First-principles data

PtCo₇Ge₇Si (Cm, No. 8), biaxial ε∥ = -2%, (010) plane by DFT-PBEsol → lattice constant a 11.82 Å, lattice constant b 6.665 Å, lattice constant c 5.230 Å, density 9.220 g/cm³, mean distance to the nearest neighbour 2.311 Å, shortest distance from Co to its first shell of neighbours 2.280 Å
HfSnS₂Se₂, 2D sheet, uniaxial ΔL/L0 = +1% along the in-plane direction orthogonal to a shortest lattice vector by DFT (r2SCAN) → lattice constant a 3.713 Å, lattice constant b 6.603 Å, mean distance to the nearest neighbour 2.579 Å, height between the outermost atoms 3.013 Å, shortest distance from S to its first shell of neighbours 2.502 Å, longest distance from S to its first shell of neighbours 2.773 Å
Ta₂NbSi₆ (C222, No. 21) by DFT-PBEsol → lattice constant a 4.769 Å, lattice constant b 8.264 Å, lattice constant c 6.565 Å, density 8.002 g/cm³, mean distance to the nearest neighbour 2.569 Å, shortest distance from Ta to its first shell of neighbours 2.602 Å
ZnS (zinc monosulfide) (P6₃mc, No. 186), biaxial ε∥ = -1.6%, (0001) plane by DFT (r2SCAN) → lattice constant a 3.749 Å, lattice constant c 50.26 Å, density 4.232 g/cm³, mean distance to the nearest neighbour 2.313 Å, shortest distance from Zn to its first shell of neighbours 2.313 Å, longest distance from Zn to its first shell of neighbours 2.327 Å; vs observed: unstrained ZnS (16-layer polytype, P63mc): a = 3.82, c = 50.08 Å (diffraction); unstrained ZnS (phase not stated): density = 4.079 g/cm³ (300 K)